Calculated properties

According to MS2, WMo [Cmmm] has a density of electronic states g(E) within roughly 0.2 eV on either side of the Fermi level of 0.513 states/eV per atom and a Fermi velocity averaged over the Fermi surface of 7.790 10⁵ m/s. According to rev-vdW-DF2, trigonal WReS2Se2 [P3m1, no. 156] has a density of electronic states g(E) within roughly 0.2 eV on either side of the Fermi level of 0.525 states/eV per atom. According to PBEsol, a sheet of NbMoS4 (+1.5% uniaxial strain in its plane, at right angles to a shortest lattice vector, other dimensions held) has a density of electronic states g(E) within roughly 0.2 eV on either side of the Fermi level of 0.467 states/eV per atom, an energy difference ΔE with respect to the unstrained lattice of 2.325 meV per atom and an in-plane uniaxial stress (+ tensile, − compressive) of 1.775 N/m. At the revTPSS level, cubic CoPt [Pm-3m, no. 221] shows a density of electronic states g(E) within roughly 0.2 eV on either side of the Fermi level of 1.343 states/eV per atom, a spin polarization near E_F of -85.55 % and a largest local spin magnetic moment μ_spin of 1.994 Bohr magnetons. Measurements on CoPt (P4/mmm) find an ordered moment of 1.7 μB (powder, for Co, neutron diffraction). According to SCAN, orthorhombic SrTaNb2O6 [Amm2, no. 38] has a density of electronic states g(E) within roughly 0.2 eV on either side of the Fermi level of 0.262 states/eV per atom. According to PBEsol, orthorhombic Ru3Ir [Pmm2, no. 25] has a density of electronic states g(E) within roughly 0.2 eV on either side of the Fermi level of 0.814 states/eV per atom. According to r2SCAN+rVV10, LiRhPdBi [F-43m] has a density of electronic states g(E) within roughly 0.2 eV on either side of the Fermi level of 0.673 states/eV per atom and a Fermi velocity averaged over the Fermi surface of 4.619 10⁵ m/s. According to PBE, AgMg [R-3m] has a density of electronic states g(E) within roughly 0.2 eV on either side of the Fermi level of 0.321 states/eV per atom. At the LDA level, AgCuIn2 [P4mm] shows a density of electronic states g(E) within roughly 0.2 eV on either side of the Fermi level of 0.369 states/eV per atom. At the PBE level, Ag2Cu3InSn2 [Pm] (-1% uniaxial strain along [010]) shows a density of electronic states g(E) within roughly 0.2 eV on either side of the Fermi level of 0.301 states/eV per atom, an energy difference ΔE with respect to the unstrained lattice of 0.351 meV per atom and a longitudinal stress in uniaxial tension (+) or compression (−) of -0.627 GPa. According to LDA, monoclinic SnSTe [P21/m, no. 11] (biaxial ε_∥ = +1%, (010) plane) has a density of electronic states g(E) within roughly 0.2 eV on either side of the Fermi level of 0.248 states/eV per atom. According to revPBE, orthorhombic TiTaSi4 [F222, no. 22] (under uniaxial strain of -2.4% in the [100] direction) has a density of electronic states g(E) within roughly 0.2 eV on either side of the Fermi level of 0.282 states/eV per atom. According to LAK, orthorhombic Ag3In3Au2 [Pmm2, no. 25] (pressurized to 4 GPa) has a density of electronic states g(E) within roughly 0.2 eV on either side of the Fermi level of 0.278 states/eV per atom. At the LDA level, trigonal CdSiCO [P3m1, no. 156] shows a density of electronic states g(E) within roughly 0.2 eV on either side of the Fermi level of 0.634 states/eV per atom and a Fermi velocity averaged over the Fermi surface of 3.041 10⁵ m/s. According to rVV10, monoclinic Ru2Rh [C2/c, no. 15] has a density of electronic states g(E) within roughly 0.2 eV on either side of the Fermi level of 0.899 states/eV per atom. According to rSCAN, rutile vanadium(IV) oxide [P42/mnm, no. 136] has a density of electronic states g(E) within roughly 0.2 eV on either side of the Fermi level of 0.459 states/eV per atom, a spin polarization near E_F of 100 % and a largest local spin magnetic moment μ_spin of 1.116 Bohr magnetons.